Computed values

Q: What does GGA-PBEsol give for Mn7FeAl8 [Cmmm, #65] (middle one of the dopant pairs)?
A: The minimum Fe–Fe separation is 4.028 angstrom.

Q: What does GGA-PBEsol give for Zn2Si2As3P [C2, #5]?
A: The average distance from P to its 4 nearest neighbors is 2.311 angstrom and the average distance from As to its 4 nearest neighbors is 2.401 angstrom.

Task: estimate the r2SCAN+D4 result for a neutral native indium interstitial in SrInBi2 [P4/mmm, #123] (32-atom supercell, elemental reference states).
Answer: defect formation energy 0.5 eV

Task: estimate the HSE06 result for ScRh2Sn [P4/mmm, #123].
Answer: electronic DOS in a window of about ±0.4 eV centered on the Fermi energy 0.445 states/eV per atom, Voigt–Reuss–Hill shear modulus 60.64 GPa, Young's modulus (Voigt–Reuss–Hill average) 162.7 GPa, elastic modulus C11 232.9 GPa, elastic modulus C12 140.0 GPa and elastic modulus C13 142.1 GPa

Q: What does r²SCAN give for Ti substituting for Nb (site 2 of 2) in NbRh [Pmma] (1 in 12) (remark: doubtful: the cells may differ in a second way, such as a distortion that only some of them made, so their differences needn't come from the stated change)?
A: The electronic DOS in a window of about ±0.4 eV centered on the Fermi energy is 0.676 states/eV per atom.

Experiment gives TiAl2 (Cmmm) a = 3.959, b = 12.094 Å (diffraction, on the paper's own axes).
Task: estimate the r²SCAN result for ZrGa2-type TiAl2.
Answer: a 3.915 angstrom, b-axis lattice constant 12.09 angstrom and lattice parameter c 3.981 angstrom

Task: estimate the r²SCAN result for CuAg3Hg2Sn2S4Se4 [P1, #1].
Answer: E_mix (ref. Cu2HgSnS2Se2 and Ag2HgSnS2Se2, both P1) 6.702 meV atom⁻¹

Task: estimate the HSE06 result for a (110)-oriented surface of IrCo4Al5 [P4/mmm, #123] (4.1 Å slab).
Answer: WF 4.7 eV